First-principles data

Compound; Symmetry; Case; Functional; Remark; Result; measured
MgIr2Al3; P4/mmm; -; PBEsol; -; formation energy from the elements -0.59 eV per atom; -
PdCo₃Ni₂; P6̄m2, hexagonal; (112̄0) in-plane biaxial strain of -1.5%; LDA+SOC; -; "near-Fermi-level density of states (DOS, window half-width ≈ 0.2 eV) 1.124 states/eV per atom; maximum site-projected spin moment 1.705 μ_B; maximum on-site orbital magnetic moment (absolute value) 0.078 μ_B"; -
InN (indium nitride); -; -; LDA; -; mean atomic volume 15.1 Å3/atom; volume = 15.39 Å³/atom (diffraction)
Ag₄OSe; P4mm, tetragonal; -; MACE-MPA-0 (machine-learned potential); -; "polycrystalline shear modulus in the Voigt-Reuss-Hill approximation 11.07 GPa; polycrystalline Young's modulus (Hill) 29.11 GPa; elastic stiffness c11 70.31 GPa; elastic stiffness c12 23.38 GPa; elastic stiffness c13 11.51 GPa; elastic stiffness c33 28.96 GPa"; -
HgO (mercury(II) oxide); P3₂21, trigonal; -; LDA (VWN); -; calculated band gap Eg 1.33 eV; HgO (Pnma): band gap = 1.9 eV (powder)
YCuOSe; P4/nmm; at 10 GPa; LDA; -; "lowest ω_opt(Γ) (< 0 if imaginary) 95.46 1/cm; average high-frequency dielectric constant 8.326; static refractive index n(0) averaged over directions 2.886; ne − no -0.203"; -
PtSBr2; P21/m; +2% biaxial strain in the (100) plane, other dimensions held; rVV10; without LO-TO splitting; ω_max(Γ) 353 1/cm; -
In₂Zn₂MgO₆; R3m, rhombohedral; (112̄0) in-plane biaxial strain of +2%; r2SCAN; -; "lattice parameter c 42.38 Å; ρ_calc 5.593 g/cm³; mean NN distance 2.011 Å; minimum first-shell distance around O 1.953 Å; maximum first-shell bond length around oxygen 2.265 Å; ε⊥ (normal to the (112̄0) plane) -1.960 %"; -
CdTa₂O₆ (cadmium metatantalate); Imm2, orthorhombic; -; HSE06; -; calculated band gap Eg 4.21 eV; -
Fe₂PbI₆; C2/m, monoclinic; -; HSE06; doubtful: it includes the strain energy of another functional's geometry; formation energy from the elements -0.73 eV per atom; Fe2PbI6 (phase not stated): formation enthalpy = -425.1 kJ/mol
AsNO; Cc, monoclinic; -; PET-MAD-S 1.6 (machine-learned potential); -; mean atomic volume 15.1 Å3/atom; -
CaSiTeO₆; P6̄c2, hexagonal; +3% axial strain in the [0001] direction; revM06; -; calculated Eg^dir 7.700 eV; -
Mg2Zn2HfSnO8; C2/m; -; LDA; -; effective mass of electrons 0.30 m0; -
RhAu₃Hf₂; P4mm, tetragonal; -; LDA; -; near-Fermi-level density of states (DOS, window half-width ≈ 0.2 eV) 0.474 states/eV per atom; -
gamma''-Ni₃Nb; I4/mmm, tetragonal; +1% axial strain in the [001] direction; r2SCAN; -; "lattice parameter a 3.594 Å; lattice parameter c 7.489 Å; ρ_calc 9.233 g/cm³; mean NN distance 2.542 Å; minimum first-shell distance around Ni 2.542 Å; maximum first-shell bond length around nickel 2.595 Å"; unstrained Ni3Nb (I4/mmm): a = 3.62, c = 7.41 Å (diffraction)
Mg₂CsKAs₂; P4mm, tetragonal; -; PET-OMAD-S (machine-learned potential); without LO-TO splitting; ω_max(Γ) 285 1/cm; -